First-principles data

formula & symmetry & system & theory & remark & calculated band gap [eV] & measured \\
\hline
ordered CuGa$_{0.5}$Al$_{0.5}$Se$_{2}$ & #39 & - & r²SCAN & doubtful: the gap is so narrow that the bands may be crossed or inverted & 0.12 & CuGa0.5Al0.5Se2 (alloy): band gap = 2.21 eV (single crystal, 10 K, from A exciton series, wavelength-modulated reflectivity) \\
ordered Mg$_{0.8}$Zn$_{0.2}$Te & #160 & - & HSE06 & - & 2.58 & - \\
GeP$_{2}$Zn & #43 & - & HSE06 & - & 1.96 & GeP2Zn (chalcopyrite, I-42d): band gap = 2.2 eV (298 K) \\
AlCo$_{2}$Mo$_{2}$ & #71 & cell parameters taken from Ti$_{2}$Co$_{2}$Al & PBEsol & - & 0.00 & - \\
BaTeH6 & C2 & - & r²SCAN & - & 1.74 & - \\
Al$_{4}$CoNiO$_{8}$ & #216 & - & HLE17 & not the ground state & 0.00 & - \\
CO$_{2}$ & #136 & at 1.5 GPa & DD-r²SCANH & - & 11.69 & - \\
Au2CdSiS4 & Pmn21 & - & PBEsol & - & 1.28 & - \\
MoNbSeTe$_{3}$ & #156 & cell parameters taken from MoVSeTe$_{3}$ & r²SCAN+rVV10 & - & 0.00 & - \\
3R-TaSe2 & R3m & at 8 GPa & HISS & - & 0.00 & TaSe2 (R3m) at ambient pressure: band gap = 0 eV (a metal, no gap) \\
NiPt$_{2}$Si$_{3}$Zr$_{3}$ & #156 & - & HSE06 & - & 1.29 & - \\
InGa3As2P2 & Pmm2 & - & HSE06 & - & 1.51 & - \\
LaCoBi2 & P4/nmm & - & WC & - & 0.00 & - \\
CoFePt & #62 & - & vdW-DF-cx & - & 0.00 & - \\
delafossite CuO$_{2}$Sc & #166 & +4.5% biaxial strain parallel to (0001), zero out-of-plane strain & PBEsol+U & - & 2.72 & unstrained CuO2Sc (3-layer polytype, R-3m): optical gap = 3.88 eV (powder, UV-vis absorption spectra) \\
W3VN4 & Fmm2 & - & PBEsol & - & 0.00 & - \\